First-principles data

r2SCAN+D3(BJ) run on Ge11Si [P3m1] finished: cell volume per atom = 22 Å³/atom
DFT-PBEsol run on TaYO4 [P2_1] finished: lattice parameter a = 5.134 angstrom, b lattice parameter = 5.176 angstrom, length of lattice vector c = 5.337 angstrom, volumetric mass density = 7.889 g/cm^3, average nearest-neighbor distance = 2.033 angstrom, angle β between the conventional lattice vectors a and c = 97.64 deg; vs lab value: TaYO4 (phase not stated): density 7.5 g/cm³ (Nb-activated phosphor)
revPBE run on BiPbO2 [P63/mmc] finished: density of states within about 0.2 eV of the Fermi energy = 0.500 states/eV per atom
SevenNet-l3i5 (machine-learned potential) run on Hg2Mg2S3Se [P3m1] finished: elastic stiffness constant C44 = 13.82 GPa
PBE+D3 run on BiIn [Fm-3m] finished: cell volume per atom = 31 Å³/atom; vs lab value: BiIn (P4/nmm): volume 29.88 Å³/atom (diffraction)
PET-MAD-S 1.6 (machine-learned potential) run on AlGaAg2Te4 [I-4] finished: cell volume per atom = 31 Å³/atom
SevenNet-0 (machine-learned potential) run on rock-salt CaTe, P = 0.5 GPa (remark: without LO-TO splitting) finished: highest-frequency Γ mode without LO–TO splitting = 126 1/cm
DFT-PBE run on HfSiO4 [I41md], at 15 GPa finished: mh* (harmonic average over directions) = 1.661 m0